According to HSE06, tetragonal Ti$_2$PdPtGe$_2$ [P$\bar{4}$m2] has a TiPtGe–TiPdGe mixing energy (F$\bar{4}$3m endmembers as reference) of 1.651 meV per atom.

According to PBEsol, cubic Li$_3$SbS$_4$ [P$\bar{4}$3m] (+0.5% biaxial strain parallel to (001)) has a lowest ω$_{opt}$(Γ) (< 0 if imaginary) of 113.3 cm⁻¹.

According to HSE06, monoclinic Sr$_2$MgAlIn$_2$ [Cm] (remark: without LO-TO splitting) has a highest phonon wavenumber at q = 0 (without LO–TO splitting) of 237 cm⁻¹.

According to r2SCAN, tetragonal ScFeIn [I4mm] has a DOS near E$_F$ (about ±0.4 eV) of 0.698 states/eV per atom, a spin polarization ratio near the Fermi energy of -44.25 % and a maximum site-projected spin moment of 2.563 μ_B.

At the HSE06+BSE level, tetragonal TiSi$_3$O$_8$ [P$\bar{4}$] (using the GeSi$_3$O$_8$ cell parameters) shows a binding energy E$_b$ of the lowest-energy direct exciton of 2.624 eV, an optical gap (lowest bright exciton) of 4.342 eV and a 589 nm refractive index with excitonic contributions included of 1.635.

According to PBEsol, orthorhombic Mn$_2$RhB$_2$ [Cmmm] (+1.5% [010]/[001] shear strain) (remark: without LO-TO splitting) has a highest phonon wavenumber at q = 0 (without LO–TO splitting) of 784 cm⁻¹.

At the PET-OMAD-S (machine-learned potential) level, ReAlSn [P4/nmm] shows a bulk modulus B$_0$ of 161 GPa.

According to MS2, TaTi2AlB8 [P6/mmm] (remark: doubtful: it includes the strain energy of another functional's geometry) has an E$_f$ of -0.69 eV/atom.

At the optB88-vdW level, InSb3STe3Se2 [Cm] shows a hole effective mass (harmonic mean over directions) of 0.340 m_e.

According to HSE06, rhombohedral CsBrI$_2$ [R$\bar{3}$m] has a calculated energy band gap of 2.46 eV.

According to PET-MAD-S 1.6+D3(BJ) (machine-learned potential), monoclinic KSbS$_2$ [C2/c] (+0.75% strain applied along the [010] axis) has an average lattice thermal conductivity at 300 K of 1.542 W/m-K and a Tr(κ$_L$)/3 at 300 K with zero isotopic mass variance of 1.546 W/m-K. In the lab, unstrained KSbS2 (C2/c) shows a thermal conductivity of 1.58 W/(m K) (300 K).

According to HSE06, α-CuInSe$_2$ ((110) biaxial strain, ε$_∥$ = +2.4%, ε$_⊥$ = 0) has a calculated minimum vertical band gap of 0.718 eV, an energy relative to the unstrained structure of 11.49 meV per atom and an average in-plane stress (tensile positive) of 2.978 GPa. In the lab, unstrained CuInSe2 (chalcopyrite, I-42d) shows a band gap of 1.0 eV (298 K).

At the AM05 level, orthorhombic PdNiGeSi [Pmc2$_1$] shows a mean atomic volume of 13.8 A^3/atom.

According to r2SCAN, tetragonal Rb$_4$SSe [P4/mmm] (-0.5% biaxial strain parallel to (001)) has a lattice strain Δd/d$_0$ of the (001) planes of 0.386 %.

According to HSE06, monoclinic TeO$_2$ [C2] (remark: doubtful: it includes the strain energy of another functional's geometry) has an E$_f$ of -0.87 eV/atom. Measurements on TeO2 (P41212) find a formation enthalpy of -77.1 kcal/mol, or -1.11 eV/atom (298 K).

According to r2SCAN, trigonal Nb$_3$Co$_2$Cu [P$\bar{3}$m1] (+2% strain applied along the [11$\bar{2}$0] axis) has a DOS near E$_F$ (about ±0.2 eV) of 0.831 states/eV per atom, an energy relative to the unstrained structure of 3.517 meV per atom and a uniaxial normal stress (compression negative) of 3.888 GPa.

According to PBEsol, rhombohedral ScBSe$_3$ [R$\bar{3}$c] has a volumetric mass density of 4.454 g cm⁻³, an average nearest-neighbor distance of 2.097 Å, a lattice parameter along the a axis of 6.261 Å, a cell parameter along the c axis of 19.29 Å and a mean distance between the Se site and its first-shell neighbors of 1.948 Å.

According to PBEsol, ZnHfN2 [I-42d] has a static k value of 11.9.

According to evGW@r2SCAN, orthorhombic BaMg$_2$Se$_3$ [Immm] has a calculated energy band gap of 3.22 eV.

At the SevenNet-0 (machine-learned potential) level, monoclinic VNiSi [C2/m] (remark: doubtful: it relaxed to a cell whose proportions differ from the given one's by over 8%) shows an E$_f$ of -0.49 eV/atom.

According to GAM, KAg3TiSe4 [P-43m] has a static k value of 7.0.

According to PET-MAD-S 1.6+D3(BJ) (machine-learned potential), rhombohedral HgMg$_3$S$_4$ [R3m] has a mean atomic volume of 23.2 A^3/atom.

At the r2SCAN+rVV10 level, L12 Ni3Fe [Pm-3m] shows a DOS near E$_F$ (about ±0.2 eV) of 0.583 states/eV per atom, an average Fermi velocity of 3.923 10⁵ m/s, a spin polarization ratio near the Fermi energy of -55.44 % and a maximum site-projected spin moment of 3.201 μ_B. Measurements on Ni3Fe (Pm-3m) find an ordered moment of 2.97 μB (Cu3Au type (L1_2), for Fe, 298 K, neutron diffraction and magnetization).

At the PET-MAD-S 1.6 (machine-learned potential) level, tetragonal KCaP [P4/nmm] shows an isotropic shear modulus μ (Hill approximation) of 22.13 GPa, an E$_{VRH}$ of 54.63 GPa, an elastic stiffness coefficient c$_{11}$ of 61.56 GPa, an elastic stiffness coefficient c$_{12}$ of 13.30 GPa, an elastic stiffness coefficient c$_{13}$ of 16.72 GPa and an elastic stiffness coefficient c$_{33}$ of 100.0 GPa.

According to optB86b-vdW, monoclinic Sn$_5$PbS$_2$Se$_4$ [C2/m] (remark: doubtful: it includes the strain energy of another functional's geometry) has a Pb$_3$SSe$_2$–Sn$_3$SSe$_2$ mixing energy (Immm endmembers as reference) of 0.916 meV per atom.

At the HISS level, tetragonal YIn$_4$P$_5$ [I$\bar{4}$m2] shows a calculated minimum vertical band gap of 1.971 eV and a hole effective mass (harmonic mean over directions) of 0.416 m_e.

At the rigid-ion Morse (force field) level, orthorhombic GdScO$_3$ [Pnma] (+2% strain applied along the [100] axis) shows an energy relative to the unstrained structure of 3.752 meV per atom and a uniaxial normal stress (compression negative) of 4.728 GPa.

At the HSE12s level, Zn4KP3 [R-3m] shows a calculated energy band gap of 1.24 eV.

At the SevenNet-l3i5 (machine-learned potential) level, cubic MnFe$_3$ [Pm$\bar{3}$n] shows an E$_f$ of 0.01 eV/atom.

At the r2SCAN level, orthorhombic Ta$_4$Nb$_4$MnFe [Cmmm] (+1.6% strain applied along the [010] axis) (remark: without LO-TO splitting) shows a highest phonon wavenumber at q = 0 (without LO–TO splitting) of 262 cm⁻¹.

According to HISS, Ba2Mn3As2O2 [I-4m2] has a mean atomic volume of 20.3 A^3/atom.

At the PBEsol level, rhombohedral SnGe$_6$Si [R3m] (remark: without LO-TO splitting) shows a highest phonon wavenumber at q = 0 (without LO–TO splitting) of 376 cm⁻¹.